{"formula": "GaAuAg3", "sg": "Pnma, no. 62", "case": "compare: mixture", "xc": "DFT (LDA)", "volume in LDA [Å³ per atom]": 15.98, "formation energy in LDA [eV per atom]": -0.071}
{"formula": "CoZr6As2", "sg": "P-62m, no. 189", "case": "compare: mixture", "xc": "DFT (LDA)", "volume in LDA [Å³ per atom]": 18.28, "formation energy in LDA [eV per atom]": -0.809}
{"formula": "CuAsSe", "sg": "Pnma, no. 62", "case": "compare: mixture", "xc": "DFT (LDA)", "volume in LDA [Å³ per atom]": 20.35, "formation energy in LDA [eV per atom]": -0.101, "measured": "CuAsSe (Pbcn): volume 21.29 Å³/atom (diffraction)"}
{"formula": "Ni4ScGe2", "sg": "P4_2/mnm, no. 136", "case": "compare: elements", "xc": "DFT (LDA)", "volume in LDA [Å³ per atom]": 12.61, "formation energy in LDA [eV per atom]": -0.577}
{"formula": "LaCu2In", "sg": "Fm-3m", "case": "compare: mixture", "xc": "DFT (LDA)", "volume in LDA [Å³ per atom]": 18.77, "formation energy in LDA [eV per atom]": -0.255, "measured": "volume 20.04 Å³/atom (diffraction)"}
{"formula": "μ-Co6Ta7", "case": "compare: mixture", "xc": "DFT (LDA)", "volume in LDA [Å³ per atom]": 13.50, "formation energy in LDA [eV per atom]": -0.317, "largest moment on an atom in LDA [μB]": 0.00}
{"formula": "Hf3MgN4", "sg": "Pm-3m, no. 221", "case": "compare: mixture", "xc": "DFT (LDA)", "volume in LDA [Å³ per atom]": 10.88, "formation energy in LDA [eV per atom]": -1.984}
{"formula": "InGe6Te8", "sg": "R-3, no. 148", "case": "compare: mixture", "xc": "DFT (LDA)", "volume in LDA [Å³ per atom]": 27.81, "formation energy in LDA [eV per atom]": -0.015}
{"formula": "Ru2TaMg", "sg": "Fm-3m, no. 225", "case": "compare: structure", "xc": "DFT (LDA)", "volume in LDA [Å³ per atom]": 14.49, "formation energy in LDA [eV per atom]": -0.311}
{"formula": "AgBiTe", "sg": "C2/m", "case": "compare: mixture", "xc": "DFT (LDA)", "volume in LDA [Å³ per atom]": 27.28, "formation energy in LDA [eV per atom]": -0.007}
{"formula": "monoclinic CoGe", "sg": "C2/m", "case": "compare: structure", "xc": "DFT (LDA)", "volume in LDA [Å³ per atom]": 12.48, "formation energy in LDA [eV per atom]": -0.331}
{"formula": "InRh2La2", "sg": "C2/c, no. 15", "case": "compare: mixture", "xc": "DFT (LDA)", "volume in LDA [Å³ per atom]": 22.11, "formation energy in LDA [eV per atom]": -0.702}